| compound | space group | system | theory | remark | result | experiment |
|---|---|---|---|---|---|---|
| Rb2LaNb2O7 | Cmcm | - | r2SCAN meta-GGA | - | ρ 5.54 g/cm3; decomposition energy (negative if stable) -30 meV per atom; cohesion energy 6.10 eV atom⁻¹; electronic density of states at the Fermi level N(E$_F$) 0.10 per eV per atom | - |
| perchlorate of potash (KClO$_4$) | P6$_2$22, No. 180 | - | DFT (PBE) | - | theoretical E$_{gap}$ 5.42 eV | KClO4 (Pnma): band gap 6.0 eV (approximate value) |
| NiRhF$_7$ | C222$_1$, No. 20 | - | r²SCAN+U | - | maximum local magnetic moment 1.76 Bohr magnetons; saturation magnetisation μ_0M_s 0.00 T; energy change from FM to the most stable non-FM ordering -7 meV per magnetic atom | - |
| UNi$_3$Al$_2$ | P6/mmm, No. 191 | without spin polarization | r2SCAN meta-GGA | - | formation energy -0.28 eV atom⁻¹ | - |
| AgAsP$_2$S$_6$ | Pc, No. 7 | - | r2SCAN meta-GGA | - | ρ 3.05 g/cm3; decomposition energy (negative if stable) 54 meV per atom; cohesion energy 3.22 eV atom⁻¹ | - |
| GdPt$_3$B$_2$ | P6/mmm, No. 191 | - | r2SCAN meta-GGA | - | G-modulus 92 GPa; modulus of elasticity 242 GPa | - |
| La$_4$Cu$_2$O$_4$S$_3$ | I4/mmm, No. 139 | - | HSE06 hybrid DFT | - | theoretical lowest direct bandgap 3.06 eV | - |
| CsCrSe$_2$ | R$\bar{3}$m, No. 166 | - | r²SCAN+rVV10 | - | ρ 5.50 g/cm3; decomposition energy (negative if stable) -18 meV per atom; cohesion energy 3.58 eV atom⁻¹ | - |
| Pr$_5$CuBi$_3$ | P6$_3$/mcm, No. 193 | - | r2SCAN meta-GGA | - | compression modulus 58 GPa | - |
| CaMgMnN$_2$ | P2$_1$/m, No. 11 | - | HSE06 hybrid DFT | - | theoretical E$_{gap}$ 2.13 eV | - |
| K4V7SbO20 | Pm | - | r²SCAN+U | - | magnetization M 0.00 μB per atom | - |
| Ba$_2$DySbO$_6$ | Fm$\bar{3}$m, No. 225 | - | HSE06 hybrid DFT | 4f levels left out | theoretical lowest direct bandgap 5.87 eV | band gap 4.52 eV (UV-Vis reflectance) |
| CsVO(OH)$_2$ | Cmcm, No. 63 | - | r²SCAN+U+rVV10 | - | volume per atom 12.4 A^3/atom | - |
| RbPdSn$_3$ | P6$_3$/mmc, No. 194 | - | r²SCAN+rVV10 | - | formation energy -0.23 eV atom⁻¹ | - |
| Be2B2O5 | Cmc21 | start: r²SCAN | G0W0@r²SCAN | - | smallest direct quasiparticle gap from G0W0 on top of r2SCAN 11.33 eV; difference between the direct and fundamental band gaps (G0W0 from r2SCAN) 0.22 eV | - |
| Cs$_7$Co$_7$O$_{16}$ | P$\bar{4}$, No. 81 | - | r²SCAN+U | - | magnetization M 0.27 μB per atom | - |
| U2Ni3Si6 | Cmmm | - | the free ion's multiplets | - | effective magnetic moment of the free f ion at 300 K 3.7 Bohr magnetons | - |
| LiAgPb$_2$F$_6$ | Pc, No. 7 | - | a learned potential, on a structure that the potential relaxed and DFT didn't | - | equilibrium volume V$_0$ from ML force field relaxation only (no DFT relaxation) 15.15 A^3/atom; formation energy from a machine-learning potential on its own relaxed structure without DFT relaxation -2.195 eV atom⁻¹; MLIP energy above competing phases (MLIP-relaxed structure, no DFT relaxation) 52 meV per atom | - |
| Nb2Mo2O11 | C2/m | - | HSE06 hybrid DFT | - | theoretical lowest direct bandgap 4.06 eV | - |
| (S$_4$)(PF$_6$)$_2$ | C2/m, No. 12 | - | r²SCAN+D4 | - | formation energy -2.12 eV atom⁻¹ | - |
| Ca$_5$Ge$_3$H | I4/mcm, No. 140 | - | r2SCAN meta-GGA | - | volume per atom 23.9 A^3/atom | - |
| LuAuSi | F$\bar{4}$3m, No. 216 | - | r2SCAN meta-GGA | - | volume per atom 21.1 A^3/atom | LuAuSi (P-6m2): volume 18.79 Å³/atom (diffraction) |
| caesium tungstate (Cs$_2$WO$_4$) | Pnma, No. 62 | without spin polarization | r²SCAN+U | - | ρ 5.17 g/cm3 | - |
| Pb$_6$C$_{24}$ClF$_{11}$ | P1, No. 1 | - | r²SCAN+rVV10 | - | formation energy -1.04 eV atom⁻¹ | - |
| YAlSi | P$\bar{6}$2m, No. 189 | - | r2SCAN meta-GGA | - | ρ 4.09 g/cm3; decomposition energy (negative if stable) 81 meV per atom; cohesion energy 4.71 eV atom⁻¹; electronic density of states at the Fermi level N(E$_F$) 0.25 per eV per atom | - |
| Cs$_4$PtCO$_3$ | Cm, No. 8 | - | r²SCAN+rVV10 | - | volume per atom 25.7 A^3/atom | - |
| A-site-ordered perovskite CaCu$_3$Mn$_4$O$_{12}$ | - | - | r2SCAN meta-GGA | - | ρ 5.76 g/cm3; decomposition energy (negative if stable) -10 meV per atom; cohesion energy 4.85 eV atom⁻¹ | - |
| Ti4Nb9 | I4/m | - | r2SCAN meta-GGA | - | formation energy 0.03 eV atom⁻¹ | - |
| NaFeI$_2$F$_2$ | I4$_1$22, No. 98 | - | r²SCAN+U | - | ρ 4.17 g/cm3; decomposition energy (negative if stable) 162 meV per atom | - |
| cadmium(II) telluride (CdTe) | P$\bar{3}$m1, No. 164 | - | r²SCAN+rVV10 | - | ρ 5.93 g/cm3; cohesion energy 2.34 eV atom⁻¹ | CdTe (F-43m): density 5.9 g/cm³ (298 K), cohesive energy 94.6 kcal/mol, or 2.05 eV per atom (atomization energy per formula unit) |
| ThCa2Br6 | P3m1 | - | r²SCAN+rVV10 | - | ρ 4.65 g/cm3; decomposition energy (negative if stable) 33 meV per atom; cohesion energy 4.24 eV atom⁻¹ | - |
| CsLaS2 | R3m | - | r²SCAN+rVV10 | - | theoretical E$_{gap}$ 2.89 eV | - |